Simulation summary

We ran DFT-r2SCAN on Sr₂CaLa₂Ce₃O₁₂ (Amm2) and found that its calculated density is 5.88 g/cm³ and its energy of cohesion is 6.47 eV/atom. We ran DFT-r2SCAN on Zr₄CN₃ (P3̄m1) and found that its K_0 is 242 GPa. We ran Boltzmann equation in the hybrid HSE06 on columbite-type calcium metaniobate and found that its ratio of coherences' conductivity κ_C to total lattice thermal conductivity at 300 K (Boltzmann equation, HSE06) is 15.31 %, its anisotropy factor κ_lat(max)/κ_lat(min) at T = 300 K from the BTE with the HSE06 hybrid functional is 1.95, its lattice contribution to the thermal conductivity at 300 K, minimized over direction (Boltzmann equation, HSE06 hybrid functional) is 2.86 W m⁻¹ K⁻¹, its mean relative phonon linewidth at 300 K (HSE06) is 2.1 % and its average κ_L at 300 K (HSE06, BTE) is 3.79 W m⁻¹ K⁻¹. When LaZn₃Sb₃ (R3̄) is calculated with HSEsol, the magnetization M is 0.0 μB per atom. We ran isotropic Eliashberg theory in r²SCAN on TiNb₂B (Pmmn) (spin-orbit: if heavy) and found that its isotropic Eliashberg T_c is 9.8 K. When AcZn2 (Imma) is calculated with DFT-r2SCAN, the shear modulus G is 15 GPa and the Young's modulus E is 40 GPa. We ran DFT-HSE06 on spinel cadmium gallate (Fd3̄m) and found that its theoretical energy gap is 3.4 eV. When it is measured, the band gap is 3.5 eV (powder, diffuse reflectance). We ran DFT-r2SCAN on Si (Ia-3) and found that its atomic volume is 18 Å3/atom. Experimentally, it has a volume of 18.26 Å³/atom (diffraction).